At the derived from AMSET without the carriers' screening of phonons (r2SCAN's bands fitted to HSE06's, with spin-orbit coupling), and from the phonons' Boltzmann equation (r2SCAN+rVV10) level, Cd3ZnS4 in P-43m shows a peak figure of merit with electrons at 900 K for the lattice scaled from 300 K of 0.153. At the DFT-r2SCAN level, Sc2SbSe in Pmmn shows a net moment of 0.00 μB/atom. At the r2SCAN+rVV10 level, tetratin triphosphide (Sn4P3) in R-3m shows a bulk modulus of 60 GPa. At the r2SCAN+DMFT at 600 K with no U on the anions level, δ′-Ti2N in I41/amd shows a weight of the conductivity under 0.5 eV by DMFT, as a share of the bands' of 95 %, a daylight transmittance of a metal's 10 nm film by DMFT of 25 %, a solar absorptance of a flat surface by DMFT of 43.5 %, an absorption coefficient at 5000 nm by DMFT of 26.2 per μm, a reflectance at 5000 nm by DMFT of 86 % and a paramagnet's gap in DMFT's optics of 0.0 eV. At the r2SCAN+rVV10 level, Ce(AsO4)F in Pnma shows an energy of formation of -2.62 eV/atom. At the Boltzmann equation in r2SCAN+U level, barium nickel tungstate (Ba2NiWO6) in Fm-3m (temperature: 300) (remark: without scattering by spins) shows a mean lattice thermal conductivity in r2SCAN+U at 300 K of 6.19 W/(m K), a lattice thermal conductivity in its worst direction at 300 K by the Boltzmann equation in r2SCAN+U of 6.19 W/(m K) and a ratio of the best direction's lattice thermal conductivity to the worst's at 300 K by the Boltzmann equation in r2SCAN+U of 1.00. At the r2SCAN+rVV10, from the optical spectrum level, Ba3Au2O in Cmcm shows a plasma energy of the free electrons of 2.32 eV. At the DFT-r2SCAN level, the (101) face of BaPdGa in Pnma shows a work function of 2.42 eV. At the linear response in r2SCAN level, Sc2MgZn3 in P-3m1 shows an electron-phonon coupling λ of 0.33. At the r2SCAN+rVV10 level, the (10-2) face of TlTeS in P2_1 shows a surface energy of 0.22 J/m2. According to HSE06+D3, Ge2Te3 in P-31m has an energy of formation of -0.04 eV/atom. According to DFT-r2SCAN, the (40-1) face of GaCrO3 in C2/m has a surface energy of 1.19 J/m2. At the DFT-r2SCAN level, the (111) surface of LiCaMgSiN3 in C2/m shows a surface energy of 1.35 J/m2. In experiments on BaZn2As2 (Pnma), the volume is 23.19 Å³/atom (diffraction). According to r2SCAN+rVV10, alpha-BaZn2As2 has a volume of 22.8 Å³/atom. According to DFT-r2SCAN, Sc2Co in I4/mcm has a density of 4.40 g/cm³, an energy above competing phases of 63 meV/atom and a states at Fermi level of 0.97 per eV per atom. At the a photodiode's simulation (drift-diffusion, with HSE06's gap and carriers and r2SCAN+rVV10's spectrum) level, Zn2Si2SbAs3 in C2 shows a photodiode bandwidth of 82.00 GHz, a bandwidth-efficiency product of 5.38 GHz and a saturation current density of 37239.3 A/cm².